Computed values

Within HSE06, Sn2HfSiO8 [Cmm2] is found to have a calculated band gap of 3.89 eV.
Within LDA (VWN), tetragonal ZrTi2Ga4 [I4/mmm] is found to have a calculated band gap of 0.00 eV.
Within r2SCAN, tetragonal MgAg2SnSe4 [P-42m] (uniaxial strain ε = -3% along [001]) is found to have a calculated band gap of 0.38 eV.
Within HSE12s, tetragonal Mo4WRu [P4/mmm] is found to have a calculated band gap of 0.00 eV.
orthorhombic Y4GaN5 [Immm] was studied in DD-PBE0, where its calculated band gap equals 1.38 eV.
Within WC, monoclinic CoIrPt4 [C2/m] is found to have a calculated band gap of 0.00 eV.
Within GAM, orthorhombic Y2Fe4Si3Ge [Amm2] is found to have a calculated band gap of 0.00 eV.
tetragonal Bi2O2Se (bismuth oxyselenide) [I4/mmm] ((100) in-plane biaxial strain of +3%) was studied in HSE06, where its calculated band gap equals 0.84 eV.
monoclinic Sc2SnSeS3 [Cm] was studied in HSE06, where its calculated band gap equals 0.98 eV.
Within HSE06, monoclinic BaSrCa2N8 [P2] is found to have a calculated band gap of 0.00 eV.
Within HSE12s+SOC, monoclinic InAg2Bi [Pm] (P = 8 GPa) is found to have a calculated band gap of 0.00 eV.
Within r2SCANh, HgCd4STe4 [R3m] (+1.6% biaxial strain in the (0001) plane) is found to have a calculated band gap of 0.81 eV.
Measurements on unstrained Bi12SnO20 (I23) find a band gap of 2.86 eV (powder, 295 K, diffuse reflectance). cubic Bi12SnO20 [I23] (uniaxial strain ε = -1.2% along [111]) was studied in HSE06, where its calculated band gap equals 3.62 eV.
Within B3PW91, orthorhombic RbTlGeCl5Br [Imm2] is found to have a calculated band gap of 3.37 eV.
NiAs-type scandium monotelluride was studied in TPSS, where its calculated band gap equals 0.00 eV.
Within PBE0-1/3+SOC, rhombohedral FrBiBr6 [R-3] ((11-20) in-plane biaxial strain of +0.75%) is found to have a calculated band gap of 2.48 eV.
rhombohedral LiKO [R3m] was studied in HSEsol, where its calculated band gap equals 3.25 eV.
Within LDA, rhombohedral CsSnSb [R3m] (cell parameters taken from RbSnSb) is found to have a calculated band gap of 0.27 eV.
Within HSEsol, SrCaGa [P4/nmm] is found to have a calculated band gap of 0.00 eV.
CdSiN2 [I-42d] (-1.2% biaxial strain in the (001) plane) was studied in DD-RSH-CAM, where its calculated band gap equals 3.54 eV.
tetragonal SrMgZrPt2 [I-4m2] (cell parameters taken from SrMgTiPt2) was studied in HSE06, where its calculated band gap equals 0.00 eV.
Within HSE06, monoclinic InGa2BP4 [Pm] is found to have a calculated band gap of 1.19 eV.
Within r2SCAN, tetragonal WRh2Al [I4/mmm] is found to have a calculated band gap of 0.00 eV.
Hf2PtSe3Te3 [Cm] (-3% uniaxial strain along [010], other dimensions held) was studied in TM, where its calculated band gap equals 0.16 eV.
LaBiO4 [I41/a] (on the lattice of LaSbO4) was studied in LDA, where its calculated band gap equals 1.02 eV.
Within evGW@r2SCAN, cubic TiIrMgAl [F-43m] is found to have a calculated band gap of 1.45 eV.
tetragonal Mg2GeSn [I4/mmm] was studied in HISS+SOC, where its calculated band gap equals 0.00 eV.
CaAg2In [Fm-3m] was studied in HISS, where its calculated band gap equals 0.00 eV.
Within HSE06, monoclinic Li2ZnSnS2Se2 [C2] is found to have a calculated band gap of 2.49 eV.
Within PBEsol, triclinic Cu2InAlSe3S [P1] is found to have a calculated band gap of 0.38 eV.
rhombohedral Al7N3Sb4 [R3] (cell parameters taken from Ga7N3Sb4) was studied in evGW0@r2SCAN, where its calculated band gap equals 1.37 eV.
orthorhombic Cs2MgI3Br [Immm] was studied in PBEsol, where its calculated band gap equals 2.95 eV.